1. rhombohedral RuCd₂H₆ in R3̄: r²SCAN+rVV10 total magnetic moment per atom 0.00 μB/atom
2. tetragonal Cu₂ZnSbSe₄ in I4̄2m: r²SCAN calculated band gap Eg 0.00 eV
3. trigonal Ta₂CSe₂ in P3̄m1: r²SCAN+rVV10 mean atomic volume 17.3 Å³ per atom
4. trigonal Li₂HfI₆ in P3̄1m: r²SCAN+rVV10 total magnetic moment per atom 0.00 μB/atom
5. tetragonal lithium indium oxide in I4₁/amd: r²SCAN calculated density 5.86 g/cc, signed distance to the hull of all other phases (positive above) -42 meV atom⁻¹, cohesive energy 4.36 eV/atom
6. monoclinic AuTlAs₂ in C2/m: GGA-PBEsol ΔEf -0.06 eV/atom
7. Ni6Be2H3 in P4/mmm: r²SCAN r2SCAN resistivity of a square wire of width 8 nm at 300 K 17.5 uOhm cm
8. hexagonal RaHBr in P6̄m2: HSE calculated smallest direct band-gap energy Eg,dir 5.05 eV
9. tetragonal BaRuBH in P4/nmm: r²SCAN ΔEf -0.43 eV/atom
10. tetragonal Mg₂Ir₄PdSiB₂ in P4/mbm: a learned potential, Reuss's bound at 300 K, on a structure that the potential relaxed and DFT didn't KR (300 K, MLIP) 226.2 GPa
11. cubic KNa₃Cl₄ in Pm3̄m: PBEsol, harmonic PBEsol frequency of the lowest zone-center optical mode (imaginary given as negative) 63 cm^-1, highest Γ-point phonon frequency without LO-TO splitting (PBEsol) 236 cm^-1, minimum phonon wavenumber over wave vectors that double the unit cell (DFT-PBEsol, negative when imaginary) 48 cm^-1, largest imaginary phonon frequency from PBEsol (shown as negative, 0 if none) 0 cm^-1, upper edge of the PBEsol phonon spectrum 259 cm^-1, mean vibrational frequency calculated with the PBEsol functional 126 cm^-1
12. orthorhombic Lu₂YPd₃As₃ in Amm2: a learned potential, quasi-harmonic to first order, on a structure that the potential relaxed and DFT didn't αc (300 K, MLIP) 14.7 10⁻⁶/K
13. Na2BeB2O5 in C2: r²SCAN mean atomic volume 11.6 Å³ per atom; vs experiment: Na2BeB2O5 (C2/c): volume 10.51 Å³/atom (293 K, diffraction)
14. monoclinic Al(N₃)Cl₂ in C2/m: r²SCAN+rVV10 (remark: without LO-TO splitting) maximum zone-center phonon frequency (no LO-TO splitting) 2279 cm^-1
15. cubic Hf₆Be₁₅B₈ in Fm3̄m: r²SCAN mean atomic volume 10.2 Å³ per atom
16. tetragonal Cu₃SnS₄ in I4̄2m: r²SCAN, from the optical spectrum Drude plasma frequency 2.92 eV
17. monoclinic LiSrB₃S₆ in Cc: r²SCAN with independent particles and HSE06's gap, where absorption reaches 1 per μm (remark: by direct transitions alone, 0.11 eV above the indirect gap) photon energy at which the absorption coefficient reaches 1 μm⁻¹ 4.03 eV
18. tetragonal CuGa₃P₂S₂ in P4̄m2: r²SCAN+rVV10 total magnetic moment per atom 0.00 μB/atom
19. rhombohedral Y₅C₃H₄ in R3̄m: r²SCAN (remark: the magnetic order is undecided) maximum atomic magnetic moment μ_max 0.29 Bohr magnetons, net magnetization 0.05 T, absolute spin polarisation at the Fermi level 37 %, E(lowest non-FM order) − E(FM) 0.0 meV per magnetic atom
20. hexagonal LuPdAs in P6̄2m: a learned potential, quasi-harmonic to first order, on a structure that the potential relaxed and DFT didn't αc (300 K, MLIP) 9.9 10⁻⁶/K
21. cubic BaTiO3 in Pm-3m: r²SCAN ion-clamped dielectric constant (r²SCAN) 6.04; vs experiment: BaTiO3 (P4mm): electronic permittivity 5.8 (from n squared)
22. Zr2CTe2 in R-3m: r²SCAN+rVV10 mean atomic volume 22.1 Å³ per atom
23. orthorhombic BaMgH₂F₂ in Cmc2₁: r²SCAN high-frequency dielectric constant ε∞ 3.03
24. anti-Ruddlesden–Popper Ca₄As₂O: r²SCAN (remark: without LO-TO splitting) maximum zone-center phonon frequency (no LO-TO splitting) 429 cm^-1